Computed values

| Crystal | Symmetry | System | Functional | Remark | Calculated bandgap [eV] | lab value |
|---|---|---|---|---|---|---|
| cubic Au2SnIn intermetallic | No. 225 | - | r2SCAN | - | 0.0 | - |
| tetragonal Au2PdIn intermetallic | No. 119 | - | HSE06 | - | 0.0 | - |
| tetragonal Mg2GaSn intermetallic | No. 139 | - | HSE06 | - | 0.0 | - |
| monoclinic KLi2AcAs2 (potassium lithium actinium arsenide) | No. 12 | - | HSEsol+SOC | - | 1.4 | - |
| cubic RuCu2Ti intermetallic | No. 216 | - | r2SCAN | - | 0.0 | - |
| rhombohedral MgCN2 | No. 166 | +2% equibiaxial strain in (0001) | HSE06 | - | 5.2 | - |
| tetragonal GaAlN2 (gallium aluminum nitride) | No. 123 | -2% equibiaxial strain in (100) | HSE06 | - | 2.8 | - |
| Ni3AuSn2 | P6/mmm | on the lattice of Ni3InSn2 | HSE06 | - | 0.0 | - |
| monoclinic Na2BiInTe4 (sodium bismuth indium telluride) | No. 10 | - | HSE12s | - | 0.6 | - |
| Rh2PtCu3 | Amm2 | +2.25% shear strain between [100] and [010] | HSE06 | - | 0.0 | - |
| hexagonal Hf4ZnAlO2 (hafnium zinc aluminum oxide) | No. 187 | - | PBEsol | doubtful: it relaxed to a cell whose proportions differ from the given one's by over 8% | 0.0 | - |
| cubic PbSe2 (lead selenide) | No. 205 | +1.2% equibiaxial strain in (111) | HSE06 | - | 1.0 | - |
| tetragonal In2AsSb | No. 129 | - | r2SCAN | - | 0.0 | InAs0.50Sb0.50 (alloy, zinc blende, F-43m): band gap 0.11 eV (film, 5 K, magneto-infrared transmission) |
| cubic Cu7Ga intermetallic | No. 225 | - | vdW-DF | - | 0.0 | - |
| rhombohedral Ba3Lu4O9 (barium lutetium oxide) | No. 146 | - | HSE06 | - | 5.0 | band gap 5.64 eV (powder, diffuse reflectance) |
| tetragonal Cd2GeSiSb4 | No. 82 | - | HSE03+SOC | - | 0.1 | - |
| rhombohedral ZrTi4VN6 (zirconium titanium vanadium nitride) | No. 146 | - | HSE06 | - | 0.0 | - |
| tetragonal VGe2 (vanadium germanide) | No. 139 | +5.4% [001]/[110] shear strain | PBEsol+DMFT | - | 0.0 | - |
| monoclinic HgZn3Te2S2 | No. 8 | - | WC | - | 0.5 | - |
| orthorhombic NbTi3C2Si2 | No. 25 | - | HISS | - | 0.0 | - |
| rhombohedral Hf2Nb3Pt intermetallic | No. 166 | - | r2SCAN | - | 0.0 | - |
| monoclinic AlSe (aluminum selenide) | No. 12 | - | HSE06+D3(BJ) | - | 2.0 | - |
| trigonal HfSnS4 (hafnium tin sulfide) | No. 156 | -1.5% equibiaxial strain in (0001) | HSE06+D3(BJ) | - | 1.9 | - |
| trigonal TlSnGaF6 (thallium tin gallium fluoride) | No. 143 | - | HSE06 | - | 5.4 | - |
| hexagonal CsPbCO3F | No. 187 | +1% equibiaxial strain in (0001) | PBEsol | - | 3.5 | unstrained CsPbCO3F (P-6m2): optical gap 4.15 eV (at an unstated temperature, by UV-visible diffuse reflectance) |
| rhombohedral BaSrS2O8 | No. 148 | P = 10 GPa | HSE06 | - | 8.6 | - |
| orthorhombic WNb2Mo3 intermetallic | No. 38 | - | MS1 | - | 0.0 | - |
| CaSnTe2 | R-3m | - | PBEsol | - | 1.0 | - |
| tetragonal ScAu4 intermetallic | No. 87 | - | HSE06 | - | 0.0 | - |
| monoclinic CdCuAg4 intermetallic | No. 12 | - | HSE06 | - | 0.0 | - |
| trigonal ScAlN2 (scandium aluminum nitride) | No. 156 | uniaxial [11-20] strain of -1.5% | WC | - | 3.0 | - |
| Sc6TaSbO2 | Fm-3m | on the lattice of Sc6TaNbO2 | r2SCAN | - | 0.0 | - |